Computed values

MS2 gives Cs [Im-3m, #229] a volume of 120.6 Å³/atom. When it is measured, the volume is 111.66 Å³/atom (78 K, diffraction).
BEEF-vdW predicts that B1 SbY has a volume of 30.2 Å³/atom. In experiments on it, the volume is 29.28 Å³/atom (diffraction).
r2SCAN meta-GGA gives Hg2O4S [P2/c, #13] a volume of 16.9 Å³/atom. In experiments on it, the volume is 16.61 Å³/atom (diffraction).
DFT (PBEsol) gives Cs2Ge3Se8Zn [P2_12_12_1, #19] a volume of 29.9 Å³/atom. As measured, it has a volume of 30.14 Å³/atom (293 K, diffraction).
MS2 predicts that trirutile NiO6Ta2 has a volume of 11.2 Å³/atom. As measured, NiO6Ta2 (P42/mnm) has a volume of 11.33 Å³/atom (diffraction).
AM05 predicts that B3 BeSe has a volume of 17.0 Å³/atom.
r2SCAN0 gives wulfenite (MoO4Pb) [I4_1/a, #88] a volume of 14.8 Å³/atom. When it is measured, the volume is 14.90 Å³/atom (diffraction).
vdW-DF2 gives Al2Be3O18Si6 beryl a volume of 12.2 Å³/atom. In the lab, it shows a volume of 11.64 Å³/atom (diffraction).
DFT (PBE) predicts that YAG (Y3Al5O12) [Ia-3d] has a volume of 11.1 Å³/atom. Measurements on Y3Al5O12 (Ia-3d) find a volume of 10.83 Å³/atom (diffraction).
PET-MAD (a learned potential that was trained on r2SCAN), at its own relaxed structure and not DFT's predicts that D8m Mo5Si3 has a volume of 14.3 Å³/atom. When it is measured, the volume is 14.17 Å³/atom (diffraction).
revPBE predicts that wolframite-type MgO4W has a volume of 11.6 Å³/atom. Experimentally, it has a volume of 10.98 Å³/atom (diffraction).
DFT (PBE) predicts that K2B4O7 [P-1] has a volume of 12.5 Å³/atom. As measured, K2B4O7 (P-1) has a volume of 11.92 Å³/atom (diffraction).